With SevenNet-0 (machine-learned potential), we obtain for Ag2MgGeSe2Te2 (space group C2, #5) a volume per atom of 29.7 Å³ per atom.
Calculations on SrIn2 (space group P4/nmm, #129) with DFT (PBEsol) yield a volume per atom of 30.3 Å³ per atom.
With GW (G0W0@r2SCAN), we obtain for PdMgF6 (space group R-3) a computed electronic band gap of 5.52 eV.
With RPA@r2SCAN, we obtain for LaSc3O6 (space group R3, #146) an E_form of -3.77 eV atom⁻¹.
Calculations on SrNiZnGa (space group R3m, #160) with MACE-MPA-0 (machine-learned potential) yield a bulk elastic modulus of 46 GPa.
Calculations on ScReNi4 (space group F-43m) with HSE03 yield a net spin moment of 0.71 μB per atom.
With hybrid DFT (HSE06), we obtain for Ta2Mo2CN (space group P-3m1, #164) a volume per atom of 12.9 Å³ per atom.
Calculations on Ga2Sb (space group P63/mmc, #194) (+1.2% [0001] uniaxial strain) with DFT (PBEsol) (remark: doubtful) yield an E_strained − E_unstrained of 0.747 meV atom⁻¹.
Calculations on Mg4Zn4Se3S5 (space group P1, #1) with DFT (r2SCAN) yield an εs of 7.7.
With LDA+U, we obtain for Cu2GaAlO4 (space group P-3m1, #164) a computed lowest direct band-gap energy E_dir of 2.837 eV.
With r2SCAN+rVV10, we obtain for MnFe3Au2C2 (space group Pm, #6) a density of states within about 0.4 eV of the Fermi energy of 0.551 states/eV per atom, a spin polarization near the Fermi level of -57.72 % and a highest spin magnetic moment among all atomic sites of 2.764 μ_B.
Calculations on Si5C3Ge2 (space group I-4m2, #119) (biaxial ε∥ = +1.6%, (001) plane) with HISS yield a mean in-plane stress (negative in compression) of 4.784 GPa.
With DFT (r2SCAN), we obtain for HgYAuGa (space group F-43m, #216) a computed electronic band gap of 0.00 eV.
With BEEF-vdW, we obtain for MnPd2 (space group C2/m, #12) (remark: not the ground state) a net spin moment of 1.53 μB per atom.
Calculations on CuPt-ordered GaAlAs2 with DFT (LDA) yield a volume per atom of 22.4 Å³ per atom.
With DFT (PBEsol), we obtain for MgCd3S4 (space group R3m) a lowest Γ-point phonon frequency excluding acoustic modes (imaginary reported as negative) of 33.84 cm⁻¹, a one-third of the trace of the high-frequency dielectric tensor of 5.699 and a n_avg (long-wavelength limit, mean over directions) of 2.387.
With MACE-MPA-0 (machine-learned potential), we obtain for Mg3Cu4S5Se2 (space group R3m, #160) a lowest Γ-point phonon frequency excluding acoustic modes (imaginary reported as negative) of 17.46 cm⁻¹.
With DFT (LDA), we obtain for ScAl5N6 (space group P3m1, #156) a CBM effective mass of 0.97 m0.
With HISS, we obtain for Pb6SSe5 (space group C2/m, #12) (biaxial ε∥ = +0.5%, (100) plane) a computed lowest direct band-gap energy E_dir of 0.918 eV, an E_strained − E_unstrained of 0.369 meV atom⁻¹ and a mean in-plane stress (negative in compression) of 0.411 GPa.
With PET-MAD-S 1.6+D3(BJ) (machine-learned potential), we obtain for LiCa2NSe (space group P4/mmm, #123) (remark: without LO-TO splitting) a highest optical phonon frequency at Γ of 593 cm⁻¹.
With SevenNet-l3i5+D3(BJ) (machine-learned potential), we obtain for RbAuO2 (space group C2/m, #12) a volume per atom of 18.6 Å³ per atom. Experimentally, RbAuO2 (Cmcm) has a volume of 20.89 Å³/atom (diffraction).
With hybrid DFT (HSE06), we obtain for Li2InAlSeS3 (space group P1, #1) (biaxial ε∥ = -0.8%, (001) plane) a volume per atom of 21.9 Å³ per atom.
Calculations on SnGe2Pb5 (space group R3m, #160) with optB88-vdW yield a density of states within about 0.2 eV of the Fermi energy of 0.254 states/eV per atom.
With DD-r2SCANH+SOC, we obtain for Cu2Ga2Se3Te (space group C2, #5) (applied [100]–[010] shear of +3.6%) a computed electronic band gap of 1.09 eV.
With r2SCAN+rVV10, we obtain for Mo2CrS2Se4 (space group P3m1, #156) ((0001)-plane biaxial strain: -3%, cell clamped out of plane) (remark: not the ground state; doubtful: the gap is so narrow that the bands may be crossed or inverted) a computed lowest direct band-gap energy E_dir of 0.044 eV.
Calculations on SrO (space group Pm-3m) with PET-OMat-S (machine-learned potential) yield an energy difference ΔE vs. the rock salt (B1) structure of 425.4 meV atom⁻¹.
Calculations on Y6AsPS4 (space group C2/m) with optPBE-vdW yield an E_form of -2.04 eV atom⁻¹.
With hybrid DFT (HSE06), we obtain for Ni6Ge2Si (space group P-62m, #189) ((0001)-plane biaxial strain: +2%, cell clamped out of plane) a computed electronic band gap of 0.00 eV.
Calculations on NiAs-type AlP (space group P63/mmc, #194) (at 2 GPa) with GFN1-xTB (tight binding) yield a volume per atom of 17.2 Å³ per atom.
With DFT (PBEsol), we obtain for LaLuNb2O8 (space group Cm) (+2% biaxial strain in the (001) plane) an E_strained − E_unstrained of 7.541 meV atom⁻¹ and a mean in-plane stress (negative in compression) of 4.511 GPa.
Calculations on In3NAs2 (space group P3m1, #156) with PET-MAD-S 1.6 (machine-learned potential) yield a lowest Γ-point phonon frequency excluding acoustic modes (imaginary reported as negative) of 36.59 cm⁻¹.
Calculations on open-framework Si (Si24) (biaxial ε∥ = -0.5%, (010) plane) with DFT (LDA) yield a computed electronic band gap of 0.37 eV. In experiments on unstrained Si (Si24, Cmcm), the band gap is 1.35 eV (quasi-direct).